Li2AgTlCl6 (space group R3, no. 146), Ti_{Tl} center, 1-in-4 replacement | PBEsol | calculated widest gap in the density of states around EF: 0.703 eV | calculated energy gap between occupied and unoccupied states: 0.000 eV
Al2TeSe4 (space group I4/m, no. 87), neutral V_{Al} center, 28-atom supercell | DD-r2SCANH (remark: doubtful) | calculated widest gap in the density of states around EF: 0.825 eV | total spin magnetic moment of the cell: 2.998 Bohr magnetons | maximum local spin moment: 0.270 Bohr magnetons
chalcopyrite BCuSe2 (space group I-42d), zinc substituting for boron, 1 of 8 replaced | MVS | calculated widest gap in the density of states around EF: 2.111 eV | calculated energy gap between occupied and unoccupied states: 0.000 eV
SiO2 (space group C2), V substituting for Si (site 4 of 4), 12.5% V | r2SCAN | calculated widest gap in the density of states around EF: 2.866 eV | calculated energy gap between occupied and unoccupied states: 0.868 eV; vs observed: undoped SiO2 (amorphous): band gap = 8.9 eV (approximate)
KBO2 (space group R-3c, no. 167), Ge_{B} center, 1-in-12 replacement | r2SCAN | calculated widest gap in the density of states around EF: 2.692 eV | calculated energy gap between occupied and unoccupied states: 1.521 eV
KTaO3 (space group Pm-3m, no. 221), Re_{Ta} center, 1-in-7 replacement | HSE06 | calculated widest gap in the density of states around EF: 1.285 eV | calculated energy gap between occupied and unoccupied states: 0.752 eV | total spin magnetic moment of the cell: 2 Bohr magnetons | maximum local spin moment: 1.538 Bohr magnetons; vs observed: KTaO3 (Pm-3m): band gap = 3.5 eV (n-type)
Sr2GeS4 (space group P21/m, no. 11) | LDA | calculated widest gap in the density of states around EF: 2.079 eV | calculated energy gap between occupied and unoccupied states: 2.079 eV
Cs2MoCl4Br2 (space group I4/mmm), Ba substituting for Cs, 1 in 8 | r2SCANh | calculated widest gap in the density of states around EF: 1.300 eV | total spin magnetic moment of the cell: 9 Bohr magnetons | maximum local spin moment: 1.737 Bohr magnetons
CaMnGe2O7 (space group C2) | LDA | calculated widest gap in the density of states around EF: 0.986 eV | calculated energy gap between occupied and unoccupied states: 0.986 eV
Cd8Zn8SeO15 (space group R3m) | HSE06 | calculated widest gap in the density of states around EF: 0.291 eV | calculated energy gap between occupied and unoccupied states: 0.291 eV | maximum local spin moment: 0.000 Bohr magnetons
perovskite CaTiO3 (space group Pnma, no. 62) | GW (G0W0@r2SCAN) | calculated widest gap in the density of states around EF: 4.072 eV | calculated energy gap between occupied and unoccupied states: 4.072 eV; vs observed: band gap = 3.6 eV (approximate)
Cs2LiPO4 (space group Cmc21) | PBEsol+D3(BJ) | calculated widest gap in the density of states around EF: 4.541 eV | calculated energy gap between occupied and unoccupied states: 4.541 eV
Cu3PSe4 (space group Pmn21, no. 31) | HSE06 | calculated widest gap in the density of states around EF: 1.310 eV | calculated energy gap between occupied and unoccupied states: 1.310 eV; vs observed: band gap = 1.4 eV (powder, 295 K, diffuse reflectance)
sillimanite (Al2SiO5), Fe_{Si} center, 1-in-4 replacement | HSE06 | calculated widest gap in the density of states around EF: 2.027 eV | calculated energy gap between occupied and unoccupied states: 2.027 eV | total spin magnetic moment of the cell: 4 Bohr magnetons | maximum local spin moment: 3.082 Bohr magnetons; vs observed: undoped Al2SiO5 (Pnma): band gap = 9.1 eV (single crystal, XPS valence edge plus core-level electron energy loss onset)
β-InSe (space group P63/mmc) | PBEsol0 | calculated widest gap in the density of states around EF: 1.732 eV | calculated energy gap between occupied and unoccupied states: 1.732 eV; vs observed: band gap = 1.34 eV (12 K, photoluminescence)
Zn3S2Se (space group Pm, no. 6), neutral V_{S} center (site 1 of 4), 24-atom supercell | HSE06 | calculated widest gap in the density of states around EF: 2.167 eV | calculated energy gap between occupied and unoccupied states: 2.167 eV
MgZn3STe3 (space group Amm2, no. 38), P_{S} center, 1-in-4 replacement | HSE06 | calculated widest gap in the density of states around EF: 1.558 eV | calculated energy gap between occupied and unoccupied states: 0.000 eV
KBaCoH6 (space group F-43m, no. 216) | HLE17 | calculated widest gap in the density of states around EF: 2.909 eV | calculated energy gap between occupied and unoccupied states: 2.909 eV
CdIn2O4 (space group I41/amd), Tl substituting for Cd, 1 in 4 | r2SCAN | calculated widest gap in the density of states around EF: 0.857 eV | calculated energy gap between occupied and unoccupied states: 0.000 eV
MgHgSi2P4 (space group I-4, no. 82), Cd_{Hg} center, 1-in-5 replacement | rMS-RPBEl | calculated widest gap in the density of states around EF: 1.780 eV | calculated energy gap between occupied and unoccupied states: 1.780 eV
Tl2Au4S3 (space group Pmmn), Ni substituting for Au (site 2 of 2), 1 in 16 | evGW0@r2SCAN | calculated widest gap in the density of states around EF: 0.649 eV | calculated energy gap between occupied and unoccupied states: 0.649 eV; vs observed: undoped Tl2Au4S3 (phase not stated): band gap = 1.63 eV (direct)
Cs2Pd2CoS4 (space group Fmmm, no. 69) | GW (G0W0@r2SCAN) | calculated widest gap in the density of states around EF: 0.936 eV | calculated energy gap between occupied and unoccupied states: 0.936 eV
Sn2OF5 (space group C2/m), Br substituting for O, 1 in 4 | optB86b-vdW | calculated widest gap in the density of states around EF: 1.604 eV | calculated energy gap between occupied and unoccupied states: 0.000 eV
RaB2SnO6 (space group R-3, no. 148), neutral V_{Ra} center, 40-atom supercell | r2SCAN | calculated widest gap in the density of states around EF: 4.234 eV